{"compound": "SnP2O7", "space_group": "R-3", "method": "r²SCAN+rVV10", "average volume per atom [Å³/atom]": 13.6, "experimental value": "SnP2O7 (Pa-3): volume = 14.04 Å³/atom (diffraction)"}
{"compound": "NaLiS (sodium lithium sulfide)", "space_group": "P4/nmm", "system": "temperature: 300, carriers: holes, doping: 19", "method": "DFT (r2SCAN)", "ε∞ used in AMSET": 3.6, "static relative permittivity supplied to AMSET": 8.9, "polar phonon effective energy ħω_eff [meV]": 37, "input longitudinal modulus for the AMSET calculation [GPa]": 73}
{"compound": "YSeI", "space_group": "Pmmn", "method": "HSE06+D3", "calculated E_gap [eV]": 2.80}
{"compound": "Li5Hg3", "space_group": "P63/mcm", "method": "r²SCAN+rVV10", "average volume per atom [Å³/atom]": 18.4}
{"compound": "HgSnCl3 (mercury tin chloride)", "space_group": "C2/m", "method": "r²SCAN+rVV10", "theoretical density [g/cm^3]": 5.25, "ΔE vs. competing phases [meV atom⁻¹]": 26, "atomisation energy per atom [eV/atom]": 2.63}
{"compound": "SrThO3 (strontium thorium oxide)", "space_group": "R3c", "method": "DFT (r2SCAN)", "net magnetization [μ_B/atom]": 0.00}
{"compound": "TlScS2 (thallium scandium sulfide)", "space_group": "P63/mmc", "system": "element: Tl", "method": "r²SCAN+rVV10, harmonic", "r2SCAN+vdW frequency of the lowest optical mode at Γ (imaginary modes shown as negative) [cm-1]": 35, "maximum Γ-point phonon frequency ω_max (r²SCAN, no non-analytic term correction) [cm-1]": 373, "DFT (r2SCAN) frequency of the lowest-lying period-doubling lattice mode (imaginary taken as negative) [cm-1]": 24, "frequency of the leading phonon instability in r²SCAN (negative, 0 if no mode is unstable) [cm-1]": 0, "maximum phonon frequency (r2SCAN) [cm-1]": 373, "mode-averaged phonon frequency ω_avg from the r2SCAN meta-GGA [cm-1]": 174}
{"compound": "Th2Pb", "space_group": "I4/mmm", "method": "DFT (r2SCAN)", "heat of formation [eV/atom]": -0.35}
{"compound": "BPO4", "space_group": "P2/c", "method": "hybrid DFT (HSE06)", "calculated direct band gap [eV]": 9.38}
{"compound": "Nb4AsPTe4", "space_group": "P-3m1", "method": "r²SCAN+rVV10", "theoretical density [g/cm^3]": 7.02, "ΔE vs. competing phases [meV atom⁻¹]": 84, "atomisation energy per atom [eV/atom]": 5.00, "density of states at the Fermi level [per eV per atom]": 0.44}
{"compound": "Zr5Ge3B", "space_group": "P63/mcm", "method": "DFT (r2SCAN)", "heat of formation [eV/atom]": -0.90}
{"compound": "Hf-Cu-Sn compound HfCuSn", "space_group": "P63mc", "method": "DFT (r2SCAN)", "theoretical density [g/cm^3]": 10.88, "ΔE vs. competing phases [meV atom⁻¹]": -12, "atomisation energy per atom [eV/atom]": 4.80, "density of states at the Fermi level [per eV per atom]": 0.33}
{"compound": "RuOs3Si4 (ruthenium osmium silicide)", "space_group": "R3", "method": "DFT (r2SCAN)", "heat of formation [eV/atom]": -0.45}
{"compound": "Pb4TeBr6", "space_group": "Cm", "method": "r²SCAN+rVV10", "net magnetization [μ_B/atom]": 0.00}
{"compound": "anti-Ruddlesden–Popper Ba4As2O", "space_group": "I4/mmm", "method": "a calculation of effective masses (r²SCAN on HSE06's structure, without spin-orbit coupling)", "hole effective mass in the lightest direction [m0]": 0.34, "hole effective mass in the heaviest direction [m0]": 2.00, "vertical energy spacing from the valence band edge to the next band below [eV]": 0.00, "minimum energy separation to the next conduction band for states near the CBM [eV]": 0.50, "smallest separation ΔE_min to the next band for near-edge hole states [eV]": 0.00, "larger of the average electron and hole effective masses in r2SCAN [m0]": 0.47}
{"compound": "LiBeSb (lithium beryllium antimonide)", "space_group": "F-43m", "method": "DFT (r2SCAN)", "hole effective mass in the heaviest direction [m0]": 0.24, "vertical energy spacing from the valence band edge to the next band below [eV]": 0.00, "minimum energy separation to the next conduction band for states near the CBM [eV]": 0.21, "smallest separation ΔE_min to the next band for near-edge hole states [eV]": 0.00, "energy separation between the CBM and the opposite-spin conduction band edge [eV]": 0.00, "absolute VBM offset between spin channels [eV]": 0.00}
{"compound": "alpha-MnS", "space_group": "Fm-3m", "method": "hybrid DFT (HSE06)", "net magnetization [μ_B/atom]": 0.00}
{"compound": "SrLaPt2Sb2 (strontium lanthanum platinum antimonide)", "space_group": "P-3m1", "method": "DFT (r2SCAN)", "ρph(300 K) along the most conductive axis [uOhm cm]": 18.39, "electrical resistivity anisotropy ratio (max/min)": 100.25, "phonon-limited resistivity at 77 K from the Ziman formula (r2SCAN) [uOhm cm]": 5.78, "temperature coefficient of the phonon-limited resistivity at 300 K in r2SCAN [% per K]": 0.345, "Drude relaxation time at 300 K (r2SCAN) [fs]": 14.5, "plasma energy ħω_p (r2SCAN) [eV]": 3.51}
{"compound": "SbSeS", "space_group": "P3m1", "method": "DFT (PBEsol)", "net magnetization [μ_B/atom]": 0.00}
{"compound": "SrPt", "space_group": "P63/mmc", "method": "DFT (PBE)", "net magnetization [μ_B/atom]": 0.00}
{"compound": "LiClF2", "space_group": "C2", "method": "DFT (r2SCAN)", "net magnetization [μ_B/atom]": 0.00}
{"compound": "Mg2P (magnesium phosphide)", "space_group": "Fm-3m", "system": "wavelength: 532, thickness: 10", "method": "DFT (PBEsol)", "a*": -18, "b*": 52, "metric chroma (C*)": 55, "planar-surface αs [%]": 34, "luminous transmittance in daylight (10 nm film) [%]": 58, "spectral bandwidth of optical hyperbolicity [eV]": 0.00}
{"compound": "RbLiSe (rubidium lithium selenide)", "space_group": "P4/nmm", "method": "hybrid DFT (HSE06)", "calculated E_gap [eV]": 3.38}
{"compound": "BaCN2", "space_group": "R-3m", "method": "DFT (r2SCAN)", "DOS effective mass of electrons mde [m0]": 0.587, "smallest principal value of the conduction-band effective mass tensor [m0]": 0.585, "largest principal value of the conduction-band effective mass tensor [m0]": 0.61, "minimum direct CB1–CB2 splitting near the CBM [eV]": 2.81, "DOS effective mass md* for holes [m0]": 5.289, "hole effective mass in the lightest direction [m0]": 0.83}